Calculated properties

SCAN+rVV10 gives orthorhombic AlV2 (Cmcm, No. 63) a calculated band gap of 0.00 eV. r²SCAN gives rhombohedral CaLi2Na2P2 (R-3m, No. 166) (ε_[1-100] = -1.6%, uniaxial) a calculated band gap of 1.55 eV. LDA predicts that orthorhombic TlCd2PN4 (Pmn21, No. 31) has a calculated band gap of 0.00 eV. HSE06+D3(BJ) predicts that TiSnPtS6 (R3) (+2.4% biaxial strain in the (0001) plane, other dimensions held) has a calculated band gap of 1.03 eV. r²SCAN+D3(BJ) gives monoclinic BiSb3Te4Br4 (Cm, No. 8) a calculated band gap of 1.02 eV. PBEsol+DMFT predicts that ScSbNi2O6 (R3) (-1.5% biaxial strain in the (11-20) plane) (remark: not the ground state) has a calculated band gap of 3.98 eV. HSE06 gives rhombohedral Zn4CdSe4Te (R3m, No. 160) (under 1 GPa pressure) a calculated band gap of 0.70 eV. HSE06+D3(BJ) gives rhombohedral InTe (indium monotelluride) (R3m, No. 160) a calculated band gap of 0.83 eV. Measurements on InTe (tetragonal TlSe-type, I4/mcm) find a band gap of 0.4 eV (77 K, scanning tunnelling spectroscopy). HSE06+D3(BJ) predicts that monoclinic ScSbSeTe2 (C2/m, No. 12) has a calculated band gap of 0.99 eV. r²SCAN+SOC predicts that trigonal Ga3InP3Sb (P3m1, No. 156) (fixed InGa3As3Sb cell) has a calculated band gap of 0.00 eV. HSE06 predicts that CsLaTl2I6 (R3) has a calculated band gap of 3.92 eV. PBEsol predicts that Ga3VO7 (R3m) (-1% biaxial strain in the (11-20) plane) has a calculated band gap of 3.35 eV. HISS gives Ru2RhNiAl4 (Pmm2) (-2% uniaxial strain along [100]) a calculated band gap of 0.00 eV. HSE06 predicts that Sc3Cu2 (I4/mmm) (at 4 GPa) has a calculated band gap of 0.00 eV. HSE03 gives hexagonal Nb4GeC2Sb (P-6m2, No. 187) a calculated band gap of 0.00 eV. PBEsol+DMFT gives trigonal MoSiN2 (P3m1, No. 156) a calculated band gap of 0.00 eV. r²SCAN+rVV10 gives cubic NbAlPb2O6 (Fm-3m, No. 225) a calculated band gap of 2.92 eV. r²SCAN gives TiAuZn2 (F-43m) (on the lattice of TiPdZn2) a calculated band gap of 0.00 eV. evGW0@r²SCAN predicts that rhombohedral CsIF6 (cesium hexafluoroiodate(V)) (R-3, No. 148) has a calculated band gap of 7.39 eV. HSE06 gives CsCdZn3As3 (Pmm2) a calculated band gap of 0.71 eV. optB86b-vdW predicts that monoclinic BF2 (P21/c, No. 14) (under 2 GPa pressure) has a calculated band gap of 4.91 eV. mBJ gives monoclinic Au2RbKCs2P2 (Pm, No. 6) (under 2 GPa pressure) a calculated band gap of 1.37 eV. LDA predicts that orthorhombic MoTa7 (Cmmm, No. 65) has a calculated band gap of 0.00 eV. AM05 gives rhombohedral In4PAs2Sb (R3m, No. 160) a calculated band gap of 0.00 eV.